1. AgAlP2Se5S (No. 1): GW (G0W0@PBEsol) theoretical band gap 2.24 eV
2. SrPtGe3 (No. 107): DFT-PBEsol lowest optical phonon at the zone centre (negative if imaginary) 89.84 cm⁻¹
3. Sr2Sb2O2S3 (No. 12), +2.4% equibiaxial strain in (001): hybrid DFT (HSE06) theoretical smallest direct gap 1.665 eV; vs experiment: unstrained Sr2Sb2O2S3 (P21/c): band gap = 2.44 eV (powder, diffuse reflectance)
4. Ca2Pt3Sn (R-3m): hybrid DFT (HSE06) theoretical band gap 0.00 eV
5. ordered AgIn0.5Ga0.5Se0.5Te1.5 (No. 1), P = 2 GPa: MACE-MPA-0 (machine-learned potential) lowest optical phonon at the zone centre (negative if imaginary) 27.05 cm⁻¹
6. ZrSc2Fe3Pt6 (No. 12): DFT-PBEsol energy of formation -0.75 eV/atom
7. Fr2NaGaCl5F (No. 107): DFT-PBEsol bulk modulus 23 GPa
8. AgCu7 (No. 123): DFT (r2SCAN) energy of formation 0.05 eV/atom